First-principles data

Task: estimate the HSE06+D3 result for PbBrF in P4/nmm.
Answer: calculated least direct gap 3.54 eV, density 7.86 g/cm³ and energy above competing phases -39 meV/atom

Q: What does HSE06 give for rhombohedral LaWN3 in R3c, #161?
A: The calculated least direct gap is 2.21 eV.
In the lab, it shows a smallest direct gap of 2.2 eV (powder).